Simulation summary

Crystal  Space group  Method  Volume [Å³ per atom]  expt.
CdInAsS  R3m  HSE06+D3  26.0  -
V₃Mn₂Ru  P4/mmm  r2SCAN+rVV10  13.2  -
Sr₃Ga₄  Immm  DFT (r2SCAN)  28.8  -
TiNb₄C₄  I4/m  OFR2  12.2  -
CrB-type PrNi  -  DFT (r2SCAN)  22.3  volume = 22.06 Å³/atom (diffraction)
Tl₂DyCl₅  Pnma  r2SCAN+rVV10  26.9  -
AgHgSBr  Pmma  r2SCAN+rVV10  26.1  volume = 26.49 Å³/atom (diffraction)
HfTiGe₄  Amm2  DFT (r2SCAN)  17.0  -
AgCrF₄  P2₁/c  DFT (r2SCAN)  12.8  -
TaNi₂Rh  Amm2  r2SCAN+rVV10  12.8  -
Ba₄N₂Cl₅  Immm  vdW-DF3-opt2  28.6  -
Ge5Te6  R-3m  HSE06+D3  25.4  -
Lu2Sn2O7  Fd-3m  r2SCANh  12.3  -
Sc2Mg2Co  I4/mmm  r2SCAN+rVV10  20.0  -
ThPtGa  P6̄2m  DFT (r2SCAN)  21.2  -
BaMo2O4(AsO4)2  P21/c  DFT (r2SCAN)  14.6  -
Ba₂GaPbN  P2₁/m  r2SCAN+rVV10  29.6  -
6H-Ba₃SrTa₂O₉  -  DFT (r2SCAN)  16.5  volume = 16.35 Å³/atom (diffraction)
AuVO4  P-1  r2SCAN+U  12.0  -
LaPtSi₂  Cmcm  DFT (r2SCAN)  19.7  -
NbBe₂  P6₃/mmc  r2SCAN+rVV10  11.5  -
SrMgCl₄  I4₁/a  r2SCAN+rVV10  25.6  -
Cu₃Co₃Te₂O₁₂  R3̄  r2SCAN+U  11.0  -
Lu₃GaO₆  R3̄  DFT (r2SCAN)  12.8  -
CuGaSeS  I2₁2₁2₁  DFT (r2SCAN)  20.1  -
Ho₆Cu₁₆Al₇  Fm3̄m  DFT (r2SCAN)  15.7  -
Ag₃Te₂S  Cmcm  r2SCAN+rVV10  26.4  -
delafossite copper aluminum oxide  R3̄m  DFT (r2SCAN)  9.9  volume = 10.04 Å³/atom (diffraction)
Er₄HgS₂  Cmcm  DFT (r2SCAN)  23.6  -
ScIr₃B  Pm3̄m  DFT (r2SCAN)  14.0  volume = 12.79 Å³/atom (diffraction)
defect chalcopyrite manganese thiogallate  -  DFT (r2SCAN)  21.9  MnGa2S4 (C2/c): volume = 20.77 Å³/atom (diffraction)
Ca₃Fe₂Zr₂SiO₁₂  I4₁/acd  r2SCAN+U  12.6  -